First-principles data

MACE-MPA-0 (machine-learned potential) predicts that Gd2NiZn3 in Pmm2 has an E_form of -0.38 eV atom⁻¹.
PET-OMAD-S (machine-learned potential) gives La3RuSn in Pm-3m a bulk modulus B of 53 GPa.
DFT (PBEsol) predicts that MoPd3Rh5 in Imm2 has an E_form of -0.08 eV atom⁻¹.
LDA (VWN) predicts that Nb4W5 in P-3m1 has an electronic DOS in a window of about ±0.2 eV centered on the Fermi energy of 0.528 states/eV per atom.
N12-SX gives SrPbNb4O12 in P2/m a calculated energy gap of 4.05 eV.
MACE-MPA-0 (machine-learned potential) predicts that Ni2PtAl3 in P3m1 has a GH of 50.10 GPa, a modulus of elasticity (Hill average) of 134.2 GPa, a c11 of 178.7 GPa, a c12 of 105.7 GPa, a c13 of 99.61 GPa and a c33 of 316.4 GPa.
GW (G0W0@PBEsol) predicts that KScIn2Br6 in R3 (at a pressure of 3 GPa) has a calculated energy gap of 4.29 eV.
DFT (PBEsol) predicts that strontium aluminum niobate (Sr2AlNbO6) in Fm-3m has an electron effective mass m* of 0.85 m_0.
r2SCAN+rVV10 predicts that Li4Co3IrTe8 in R-3m has a V/N of 25.9 Å^3/atom.
When ZrGe2 (Cmcm) is measured, the volume is 17.78 Å³/atom (diffraction). OFR2 predicts that zirconium digermanide (ZrGe2) in I4/mmm has a V/N of 17.9 Å^3/atom.
DFT (PBEsol) gives BeCdSnPbP4 in I-4 a V/N of 22.6 Å^3/atom.
HSE06 hybrid DFT gives RbKNaSb in P63mc a calculated minimum direct energy gap of 0.858 eV, a GH of 9.03 GPa, a modulus of elasticity (Hill average) of 22.33 GPa, an E − E(P-3m1) of 3.88 meV per atom, a polycrystalline Poisson's ratio ν (Hill average) of 0.236 and a polycrystalline P-wave velocity of 3.053 km s⁻¹.